Simulation summary

Crystal; Space group; experiment; Method; Remark; Result
Al6YbGd; I4mm; -; r²SCAN; -; "highest magnetic moment on any atom 7.18 Bohr magnetons; magnetization 0.00 T; abs(P(EF)) 0.0 %; energy advantage of parallel spin alignment over the best alternative arrangement -21 meV per magnetic atom"
Cr2La2O3Se2; I4/mmm; -; r²SCAN; -; "highest magnetic moment on any atom 2.95 Bohr magnetons; magnetization 0.00 T; energy advantage of parallel spin alignment over the best alternative arrangement -196 meV per magnetic atom"
Mn2Sr3As2Te2; R-3m; -; r²SCAN; -; "highest magnetic moment on any atom 4.15 Bohr magnetons; magnetization 0.00 T; energy advantage of parallel spin alignment over the best alternative arrangement -243.4 meV per magnetic atom"
MnRb2Br4; I4/mmm; -; r2SCAN+U; -; "highest magnetic moment on any atom 4.54 Bohr magnetons; magnetization 0.00 T; energy advantage of parallel spin alignment over the best alternative arrangement -26 meV per magnetic atom"
Zr4GdC5; P4/nmm; -; r²SCAN; the magnetic order is undecided; "highest magnetic moment on any atom 6.89 Bohr magnetons; magnetization 0.60 T; abs(P(EF)) 7 %; energy advantage of parallel spin alignment over the best alternative arrangement 1 meV per magnetic atom"
Ba2Gd2O5; R-3m; -; r²SCAN; -; "highest magnetic moment on any atom 6.85 Bohr magnetons; magnetization 0.00 T; energy advantage of parallel spin alignment over the best alternative arrangement -3.6 meV per magnetic atom"
CoLi2GeO4; Pc; -; r²SCAN; -; "highest magnetic moment on any atom 2.43 Bohr magnetons; magnetization 0.00 T; energy advantage of parallel spin alignment over the best alternative arrangement -3 meV per magnetic atom"
CaYCrO4; Pc; -; r2SCAN+U; -; "highest magnetic moment on any atom 2.35 Bohr magnetons; magnetization 0.00 T; energy advantage of parallel spin alignment over the best alternative arrangement -37 meV per magnetic atom"
Be2EuLi2Ge2; P63/mmc; -; r2SCAN+rVV10; the magnetic order is undecided; "highest magnetic moment on any atom 6.75 Bohr magnetons; magnetization 0.00 T; abs(P(EF)) 0.0 %; energy advantage of parallel spin alignment over the best alternative arrangement -1 meV per magnetic atom"
RbLiMn2Bi2; P4/nmm; -; r2SCAN+rVV10; -; "highest magnetic moment on any atom 4.34 Bohr magnetons; magnetization 0.00 T; energy advantage of parallel spin alignment over the best alternative arrangement -239 meV per magnetic atom"
Sn4RuMn; I422; -; r²SCAN; the magnetic order is undecided; "highest magnetic moment on any atom 3.55 Bohr magnetons; magnetization 0.00 T; abs(P(EF)) 0.0 %; energy advantage of parallel spin alignment over the best alternative arrangement -1 meV per magnetic atom"
BaYCo2O5; P4mm; -; r2SCAN+U; the magnetic order is undecided; "highest magnetic moment on any atom 2.72 Bohr magnetons; magnetization 0.23 T; abs(P(EF)) 26 %; energy advantage of parallel spin alignment over the best alternative arrangement -76 meV per magnetic atom"
LaI2; P21/m; -; r2SCAN+rVV10; -; "highest magnetic moment on any atom 0.40 Bohr magnetons; magnetization 0.00 T; energy advantage of parallel spin alignment over the best alternative arrangement -4 meV per magnetic atom"
Fe3Si; Pm-3m; "Fe3Si (DO3, Fm-3m): ordered moment 2.3 μB (for Fe, B site, neutron diffraction); Fe3Si (Fm-3m): saturation magnetisation 1.24 T"; r²SCAN; -; "highest magnetic moment on any atom 2.65 Bohr magnetons; magnetization 1.90 T; abs(P(EF)) 5 %; energy advantage of parallel spin alignment over the best alternative arrangement 131 meV per magnetic atom"
YCrSbO6; P312; -; r2SCAN+U; -; "highest magnetic moment on any atom 1.73 Bohr magnetons; magnetization 0.00 T; energy advantage of parallel spin alignment over the best alternative arrangement -1 meV per magnetic atom"
CrMn2F6; C2/m; -; r2SCAN+U; -; "highest magnetic moment on any atom 4.22 Bohr magnetons; magnetization 0.61 T; energy advantage of parallel spin alignment over the best alternative arrangement -8 meV per magnetic atom"
NiRb2I6; Fm-3m; -; r2SCAN+rVV10; -; "highest magnetic moment on any atom 0.50 Bohr magnetons; magnetization 0.01 T; abs(P(EF)) 36 %"
NiLaO3; Pnma; -; r2SCAN+U; -; "highest magnetic moment on any atom 1.31 Bohr magnetons; magnetization 0.20 T; abs(P(EF)) 100 %; energy advantage of parallel spin alignment over the best alternative arrangement 29 meV per magnetic atom"
MnGeF6; R-3; -; GGA-PBEsol; -; "highest magnetic moment on any atom 4.16 Bohr magnetons; magnetization 0.00 T; energy advantage of parallel spin alignment over the best alternative arrangement -10 meV per magnetic atom"
Be2MoF6; Amm2; -; r2SCAN+U; -; "highest magnetic moment on any atom 2.18 Bohr magnetons; magnetization 0.00 T; energy advantage of parallel spin alignment over the best alternative arrangement -13 meV per magnetic atom"
VTiLi2O4; P2/m; -; r2SCAN+U; the magnetic order is undecided; "highest magnetic moment on any atom 2.14 Bohr magnetons; magnetization 0.00 T; abs(P(EF)) 0.0 %; energy advantage of parallel spin alignment over the best alternative arrangement -223 meV per magnetic atom"
Fe2O3; P-1; "Fe2O3 (R-3c): ordered moment 4.22 μB (for Fe); Fe2O3 (maghemite (γ), inverse spinel, Fd-3m): saturation magnetisation 0.522 T"; r2SCAN+U; -; "highest magnetic moment on any atom 3.99 Bohr magnetons; magnetization 0.00 T; energy advantage of parallel spin alignment over the best alternative arrangement -194 meV per magnetic atom"
LiMnO5As; P-1; -; r2SCAN+U+rVV10; -; "highest magnetic moment on any atom 2.46 Bohr magnetons; magnetization 0.00 T; energy advantage of parallel spin alignment over the best alternative arrangement -18 meV per magnetic atom"
Zn26Sr40Ba9; P2/m; -; r²SCAN; the magnetic order is undecided; "highest magnetic moment on any atom 0.11 Bohr magnetons; magnetization 0.01 T; abs(P(EF)) 3 %"